First-principles data

r2SCAN+SOC gives a neutral Al vacancy (site 2 of 2) in BaPtAl2 [R3m] (32-atom cell, from the pure elements) (remark: doubtful: it includes the strain energy of another functional's geometry) a formation energy of 1.18 eV.
GGA-PBEsol predicts that intermetallic CaNb11Au4 [C2] (middle pair) has a near-Fermi-level density of states (DOS, window half-width ≈ 0.4 eV) of 1.001 states/eV per atom and a defect pairing energy (negative when pairing is favourable) of -0.151 eV.
GGA-PBEsol gives In substituting for Zn (next to 4 S) in Mg2Zn2S3Se [R3m] (1 in 8) an energy of substitution of 1.51 eV.
DD-RSH-CAM predicts that β-indium monoselenide [P63/mmc] has a computed widest gap in the density of states around EF of 1.527 eV and a computed E_LUMO − E_HOMO of 1.527 eV. Experimentally, InSe (P63/mmc) has a band gap of 1.34 eV (as the energy of the lowest free exciton, at 17 K, by optical absorption, on a single crystal).
r²SCAN gives C14 TiZn2 [P63/mmc] a near-Fermi-level density of states (DOS, window half-width ≈ 0.4 eV) of 0.436 states/eV per atom, a degree of spin polarisation around EF of -6.00 % and a max. atomic spin moment ms of 1.215 Bohr magnetons.
HISS gives the (001) surface of WHg2TlF6 [Immm] (9.7 Å film) a computed band gap Eg of 0.00 eV.
r²SCAN predicts that a neutral Se-on-Sn antisite defect in Ag4Sn3Se8 (silver tin selenide) [R-3m] (supercell of 30 atoms) has an average outward relaxation of the first-neighbor shell around the defect of -0.020 Å and a maximum change in position of a host atom of 0.048 Å.
r²SCAN gives substitutional Ba in niobium metal (Nb) (3.12% Ba doping) a lattice parameter a of 3.324 Å, a ⟨d⟩ from the doped site to its 8 NNs of 2.977 Å and a ΔV_atom/V_atom of 1.982 %.
rVV10 gives Mo3VSe3Te5 [P3m1] a near-Fermi-level density of states (DOS, window half-width ≈ 0.4 eV) of 0.193 states/eV per atom, a degree of spin polarisation around EF of -19.88 % and a max. atomic spin moment ms of 0.882 Bohr magnetons.
HISS gives a neutral Mg vacancy in Mg4HfSnO8 [F-43m] (28-atom cell) a computed widest gap in the density of states around EF of 2.174 eV, a computed E_LUMO − E_HOMO of 2.025 eV, a total spin magnetic moment of the cell of 2 Bohr magnetons and a max. atomic spin moment ms of 0.509 Bohr magnetons.
SevenNet-l3i5 (machine-learned potential) predicts that Zn substituting for Pd (next to 4 Ag and 8 Pd) in intermetallic Pd3Ag [Cmmm] (substitution level 1/27) has an energy of substitution of -1.07 eV.
PET-OMAD-S (machine-learned potential) gives a neutral B-on-Al antisite defect (site 1 of 2) in GaAl2B3N6 [Pm] (relative to the pure elements, supercell of 24 atoms) a formation energy of 0.75 eV.